Formula & Space group & Method & Result & lab value \\
\hline
Ca1 Ge1 P2 S6 & Pc, #7 & r2SCAN+rVV10 & magnetization M 0.00 μ_B/atom & - \\
MoTcAlSi2 & I4mm & DFT-r2SCAN & volume per atom 13.7 Å³ per atom & - \\
LiCaFeAs2 & P2/m & DFT-r2SCAN & largest site-resolved magnetic moment 3.26 μ_B; μ_0M_s 0.00 T; min(E$_{non}$-FM) − E$_{FM}$ -336 meV per magnetic atom & - \\
Br2 H4 In1 N1 & F$\bar{4}$3m, #216 & DFT-HSE06 & calculated min. direct gap 4.08 eV & - \\
As2 Mo1 Te2 & P3m1, #156 & r2SCAN+D4 & volume per atom 26.1 Å³ per atom & - \\
LuCCl & C2/m & r2SCAN+rVV10 & lowest principal plasma energy 0.41 eV; solar absorptance of a flat surface 51 %; plasmonic FOM (−Re ε/Im ε) at 633 nm 0.00; optical reflectance for 633 nm light 39 % & - \\
As1 P1 & Cmc2$_{1}$, #36 & DFT-HSE06 & calculated min. direct gap 0.53 eV & P0.5As0.5 (alloy, Cmce): band gap = 0.26 eV (absorption edge from polarised infrared reflection) \\
As1 H2 Rb1 & Pc, #7 & DFT-r2SCAN & volume per atom 21.3 Å³ per atom & - \\